Calculated properties

PBEsol+D3(BJ) gives orthorhombic Hg<sub>2</sub>BeSeTe<sub>2</sub> (Imm2, no. 44) (at 3 GPa) an atomic volume of 25.8 Å3/atom.
r²SCAN+D3(BJ) predicts that Li2H6PtO6 (P-3) (-0.75% biaxial strain in the (0001) plane) has an atomic volume of 7.2 Å3/atom.
HSE06 gives rhombohedral Ge<sub>3</sub>Si<sub>4</sub>C<sub>7</sub> (R3m, no. 160) an atomic volume of 10.9 Å3/atom.
r²SCAN+rVV10 gives hexagonal ScInSe<sub>2</sub> (P6<sub>3</sub>/mmc, no. 194) (-2% biaxial strain in the (0001) plane) an atomic volume of 24.2 Å3/atom.
PBEsol predicts that tetragonal MgScCu (I4mm, no. 107) has an atomic volume of 18.4 Å3/atom.
r²SCAN predicts that trigonal NaGeSb (P3m1, no. 156) has an atomic volume of 27.7 Å3/atom.
MACE-MPA-0 (machine-learned potential) predicts that tetragonal Ga<sub>3</sub>PAs<sub>2</sub> (I4/mmm, no. 139) has an atomic volume of 18.2 Å3/atom.
HSE06 gives Ta2Si3C4Ge (I-4m2) (-1.5% biaxial strain in the (110) plane) an atomic volume of 13.4 Å3/atom.
LDA predicts that trigonal ordered InP<sub>0.5</sub>As<sub>0.25</sub>Sb<sub>0.25</sub> (P3m1, no. 156) has an atomic volume of 27.7 Å3/atom.
r²SCAN gives triclinic RbCdYBr<sub>5</sub>Cl (P1, no. 1) (+1% uniaxial strain along [001]) an atomic volume of 37.3 Å3/atom.
LDA gives tetragonal W<sub>3</sub>Si<sub>4</sub> (I4/mmm, no. 139) an atomic volume of 13.5 Å3/atom.
PBEsol predicts that Hf2Sn (Cmmm) (-1% biaxial strain in the (100) plane) has an atomic volume of 20.8 Å3/atom.
LDA predicts that wurtzite MgTe (P63mc) has an atomic volume of 32.3 Å3/atom. Experimentally, it has a volume of 32.42 Å³/atom (diffraction).
PET-MAD-S 1.6 (machine-learned potential) gives BaMg2AgGe (I4mm) an atomic volume of 25.5 Å3/atom.
r²SCAN predicts that tetragonal ordered TlAl<sub>0.5</sub>Ga<sub>0.5</sub>S<sub>2</sub> (I-42m, no. 121) has an atomic volume of 25.0 Å3/atom.
PBEsol predicts that Sc2IrCu (Fm-3m) (+0.8% biaxial strain in the (110) plane) has an atomic volume of 16.5 Å3/atom.